First-principles data

Within r²SCAN+D3(BJ)-ATM, C7H6ClN3O4S2 [P1] (remark: doubtful: the cell isn't fully relaxed) is found to have a mean atomic volume of 11.3 Å³ per atom. In experiments on it, the volume is 11.34 Å³/atom (130 K, diffraction).
Within EAM (force field), Fe2CoNi [P4/mmm] (-1.5% biaxial strain in the (110) plane) (remark: doubtful: it relaxed to a cell whose proportions differ from the given one's by over 8%) is found to have a mean atomic volume of 11.2 Å³ per atom.
SnPtS4 [P-3m1] was studied in HSE06+D3, where its mean atomic volume equals 20.9 Å³ per atom.
rock-salt SnSe (started as rocksalt) was studied in LDA, where its mean atomic volume equals 25.6 Å³ per atom. In experiments on it, the volume is 27.27 Å³/atom (diffraction).
CaUSi4 [I-4m2] was studied in SevenNet-0 (machine-learned potential), where its mean atomic volume equals 19.2 Å³ per atom.
Ti3Co3NiPtAl2 [Cm] was studied in r2SCAN, where its mean atomic volume equals 13.3 Å³ per atom.
Sr2CoCuP2 [P-6m2] was studied in PET-OMat-S (machine-learned potential), where its mean atomic volume equals 20.5 Å³ per atom.
Cd5S3SeTe [R3m] (at 2 GPa) was studied in r2SCAN, where its mean atomic volume equals 21.8 Å³ per atom.
Within HSE06, CsBiSSe [R3m] (-1.6% biaxial strain in the (0001) plane) is found to have a mean atomic volume of 31.6 Å³ per atom.
Li7Cu [Fmmm] was studied in HSE12, where its mean atomic volume equals 18.0 Å³ per atom.
HfCuGe [P63/mmc] was studied in HSE06, where its mean atomic volume equals 16.0 Å³ per atom.
VSi3C4 [R3m] was studied in SevenNet-l3i5 (machine-learned potential), where its mean atomic volume equals 10.7 Å³ per atom.